Computed values

Compound & Symmetry & measured & Functional & Cell volume per atom [Å³ per atom] \\
\hline
Ca$_3$Ge$_4$Zn$_4$ & Immm, #71 & - & r²SCAN & 19 \\
CsCl-type HgMn & Pm-3m, #221 & volume = 18.38 Å³/atom (diffraction) & r²SCAN & 18 \\
HfLi$_2$P$_2$ & P-4m2, #115 & - & r²SCAN+rVV10 & 20 \\
Co$_3$O$_6$Pd & P2/m, #10 & - & r²SCAN & 10 \\
InNiY & P-62m, #189 & - & r²SCAN & 20 \\
Mg$_2$Sb$_2$Sr & P-3m1, #164 & volume = 29.96 Å³/atom (diffraction) & r²SCAN & 30 \\
Ga$_3$Y & Pm-3m, #221 & - & r²SCAN & 19 \\
Li$_5$O$_5$Re & C2/m, #12 & - & r²SCAN & 9 \\
Ba$_3$OZn & Pm-3m, #221 & - & r²SCAN & 33 \\
AgInMg$_{14}$ & P4/mmm, #123 & - & r²SCAN & 22 \\
Fe$_2$InSc$_6$ & Immm, #71 & - & r²SCAN & 21 \\
Ca$_2$GaN$_4$Sb & Pmn2$_1$, #31 & - & r²SCAN & 15 \\